tetragonal NiRu₂W in P4/mmm, tetragonal, +2% axial strain along [001] at fixed cross-section by PBEsol → lowest optical phonon at the zone centre (negative if imaginary) 103.5 cm⁻¹
tetragonal In₂GaAs₂Sb in I4̄m2, tetragonal by LDA → formation energy -0.16 eV/atom
tetragonal Al₄Ga₃Ca in P4/mmm, tetragonal by N12 → density of states within about 0.2 eV of the Fermi level 0.305 states/eV per atom
trigonal Ni₃Pt₅Ir in P31m, trigonal by PET-OMat-S (machine-learned potential) → elastic constant C44 74.66 GPa, Poisson's ratio (Hill average) 0.327, longitudinal speed of sound in a polycrystal 4.458 km/s, transverse speed of sound in a polycrystal 2.261 km/s, elastic Debye temperature 312.3 K
hexagonal Al₅C₃N in P6₃mc, hexagonal, -1.5% biaxial strain parallel to (101̄0) by HSE12s → calculated band gap 1.40 eV [experiment: unstrained Al5C3N (alloy, P63/mmc): band gap 2.2 eV]
orthorhombic Zn₇S₃Te₄ in Imm2, orthorhombic, [001], [100] shear strain component = +4.5% by DD-r²SCANH → calculated smallest direct gap 1.722 eV
monoclinic ordered AgAlS₀.₅Te₀.₅Se in C2, monoclinic by PET-OMAD-S (machine-learned potential) → formation energy -0.53 eV/atom
rhombohedral Al₅InAs₆ in R3, rhombohedral by r2SCAN → bulk modulus 73 GPa
tetragonal Ga₄BaSi₃ in P4/mmm, tetragonal by PET-OMat-S (machine-learned potential) → bulk modulus 53 GPa
BaSrCa2Bi2O in I4mm by BLYP (remark: doubtful) → mean electronic relative permittivity 10.86, long-wavelength refractive index (mean over directions) 3.295
tetragonal ZnY₂Sb₄ in P4̄m2, tetragonal by PET-OMAD-S (machine-learned potential) → elastic constant C44 38.05 GPa, Poisson's ratio (Hill average) 0.264, longitudinal speed of sound in a polycrystal 3.999 km/s, transverse speed of sound in a polycrystal 2.263 km/s, elastic Debye temperature 255.2 K
triclinic Zn₂CdMg₃Se₆ in P1, triclinic by PBEsol → transverse speed of sound in a polycrystal 2.054 km/s, elastic Debye temperature 234.6 K, hole mass (harmonic mean over directions) 0.337 m_e
orthorhombic Pt₅Mn in Cmmm, orthorhombic by vdW-DF → density of states within about 0.2 eV of the Fermi level 1.001 states/eV per atom, spin polarisation near the Fermi level 16.99 %, largest spin moment on one atom 3.912 μB
tetragonal ordered Rb₂S₀.₅Se₀.₅ in P4/mmm, tetragonal, +1% (001) biaxial strain, out-of-plane dimension fixed by vdW-DF-cx → lowest optical phonon at the zone centre (negative if imaginary) 46.24 cm⁻¹
monoclinic Ti₃Se₂S₄ in C2/m, monoclinic, at 4 GPa by r²SCAN+D3(BJ) → lowest optical phonon at the zone centre (negative if imaginary) 123.4 cm⁻¹
tetragonal GaB₄P₄Sb in I4̄, tetragonal by PBEsol → long-wavelength refractive index (mean over directions) 3.342
Hf2VCN2 in Imm2 by PBEsol (remark: not the ground state; doubtful) → density of states within about 0.2 eV of the Fermi level 0.480 states/eV per atom, shear modulus (Hill average) 170.4 GPa, Young's modulus (Hill average) 421.9 GPa, Drude plasma energy (mean over directions) 4.724 eV, resistivity times mean free path, ρλ (mean over directions) 10.33 10⁻¹⁶ Ω m², Poisson's ratio (Hill average) 0.238
orthorhombic Mo₂Ti₂CN in Imm2, orthorhombic by PBEsol (remark: without LO-TO splitting) → highest zone-center phonon 697 cm-1
monoclinic HfCs₂Cl₄Br₂ in C2/m, monoclinic by vdW-DF3-opt1 → lowest optical phonon at the zone centre (negative if imaginary) 41.01 cm⁻¹
rhombohedral Zn₃Ca₂BaO₃S₃ in R3, rhombohedral by PBEsol → hole mass (harmonic mean over directions) 0.463 m_e, shear modulus (Hill average) 32.96 GPa, Young's modulus (Hill average) 85.65 GPa, highest zone-centre vibration of the computed cell 527.3 cm⁻¹, energy of mixing from BaZnOS and CaZnOS in the P3m1 structure -6.618 meV/atom, Poisson's ratio (Hill average) 0.299
rhombohedral Zn₅Cd₂STe₆ in R3m, rhombohedral by r2SCAN → hole mass (harmonic mean over directions) 0.317 m_e
BaInGa3 in I-4m2, +3% biaxial strain in the (001) plane, other dimensions held by r2SCAN → mean distance to the nearest neighbour 2.897 Å, shortest distance from In to its first shell of neighbours 2.819 Å, longest distance from In to its first shell of neighbours 2.819 Å
orthorhombic ordered CuIn₀.₅Ga₀.₅SeS in Fmm2, orthorhombic, uniaxial strain ε = -0.75% along [010] by r2SCAN → volume 21.4 Å³/atom
tetragonal Sn₂Cd₂Sr in I4/mmm, tetragonal by MACE-MPA-0 (machine-learned potential) → volume 28.9 Å³/atom